* tetragonal O (space group P4_2/mnm, No. 136), under an applied pressure of 6 GPa: DFT (LDA) largest spin moment on one atom 0.515 μB
* beta-Mn2V2O7 (space group C2/m): GAM largest spin moment on one atom 4.514 μB [expt.: Mn2V2O7 (alpha, triclinic, P-1): ordered moment = 5.19 μB (single crystal, for Mn, 4 K, single-crystal neutron diffraction refinement)]
* CrAuSe4 (space group P2/m), spins 120° spiral: DFT (LDA) largest spin moment on one atom 2.486 μB, energy relative to the parallel start -45.78 meV per Cr atom
* C5H10N2NiO8 (space group P-1), at 2 GPa: r2SCAN+rVV10+SOC largest spin moment on one atom 1.694 μB, largest orbital moment on one atom, in size 0.079 μB
* orthorhombic Ca1 Se4 V2 (space group Pnma, No. 62): DFT-PBEsol (remark: doubtful: two programs disagree under PBEsol) largest spin moment on one atom 1.773 μB
* orthorhombic Ag2 Co1 Ge1 Se4 (space group Pmn2_1, No. 31): HISS (remark: not the ground state) largest spin moment on one atom 2.656 μB
* monoclinic Cu1 Ni1 O2 (space group C2/m, No. 12), spiral order, spins rotating in 120° steps: LDA+U largest spin moment on one atom 1.637 μB
* Ba2UMnS6 (space group Fm-3m): hybrid DFT (HSE06) largest spin moment on one atom 4.218 μB
* monoclinic ordered Ag2FeSnSe3.5S0.5 (space group Pm, No. 6), under an applied pressure of 4 GPa: DFT (r2SCAN) largest spin moment on one atom 3.318 μB
* monoclinic Cu1 Mn1 Na1 Se2 (space group Cm, No. 8), (001)-plane biaxial strain: +1.6%: vdW-DF-C09 largest spin moment on one atom 4.144 μB
* MnPdSeS3 (space group Cm), +1.6% uniaxial strain along [010], other dimensions held: hybrid DFT (HSE06) largest spin moment on one atom 3.588 μB
* rhombohedral La2 Mg1 Mo1 O6 (space group R-3, No. 148): LDA+U largest spin moment on one atom 1.400 μB
* cubic Gd1 La6 Se8 (space group Fm-3m, No. 225): DFT-PBEsol largest spin moment on one atom 6.867 μB, Poisson's ratio (Hill average) 0.276, longitudinal speed of sound in a polycrystal 4.210 km/s, transverse speed of sound in a polycrystal 2.341 km/s, elastic Debye temperature 253.5 K
* trigonal Ba1 K2 Mn1 O8 V2 (space group P-3m1, No. 164), (11-20)-plane biaxial strain: -2%: mBJ largest spin moment on one atom 4.439 μB
* Tl2MnF4 (space group I4/mmm), on the lattice of Cs2MnF4: rSCAN largest spin moment on one atom 4.602 μB
* CuMn2Se4 (space group Fd-3m), spins up-up-down-down: DFT-PBEsol largest spin moment on one atom 2.696 μB, energy relative to the parallel start 17.04 meV per Mn atom, density of states within about 0.4 eV of the Fermi level 0.640 states/eV per atom
* orthorhombic Cr1 Ni1 Si1 (space group Pnma, No. 62), AFM ↑↑↓↓: DFT (r2SCAN) largest spin moment on one atom 3.014 μB
* rhombohedral Cl6 Mn1 Ti1 (space group R-3, No. 148), +1.12% shear deformation between [11-20] and [0001]: DD-RSH-CAM largest spin moment on one atom 4.670 μB
* tetragonal Cu3 Ge2 O6 Zn1 (space group P4mm, No. 99), lattice fixed to that of Ge2Sn3ZnO6: r2SCAN+rVV10 (remark: doubtful) largest spin moment on one atom 0.253 μB
* cubic Fe1 Ru1 Sn1 Zr1 (space group F-43m, No. 216), lattice fixed to that of ZrRuFeGe: optPBE-vdW largest spin moment on one atom 0.000 μB, Poisson's ratio (Hill average) 0.300, longitudinal speed of sound in a polycrystal 6.507 km/s, transverse speed of sound in a polycrystal 3.479 km/s, elastic Debye temperature 471.4 K
* orthorhombic K1 Se6 U2 (space group Immm, No. 71): HISS largest spin moment on one atom 1.921 μB
* tetragonal Cs1 K2 Mn1 Se4 (space group I-42m, No. 121), UUD spin structure: MS1 largest spin moment on one atom 2.053 μB, energy relative to the parallel start -1.829 meV per Mn atom
* monoclinic Au1 Co1 Na2 O4 (space group Pm, No. 6), under an applied pressure of 6 GPa: DFT-PBEsol largest spin moment on one atom 1.464 μB
* triclinic C12H36Cl12O6S6Tc3 (space group P-1, No. 2): r2SCAN0 largest spin moment on one atom 2.593 μB